DFT results

orthorhombic K₂PtSb₂ in Cmcm by GGA-PBE -> volume 33.8 Å³ per atom
triclinic AgSnF₆ in P-1 by r2SCAN+rVV10 -> volume 13.9 Å³ per atom [experiment: volume 14.73 Å³/atom (diffraction)]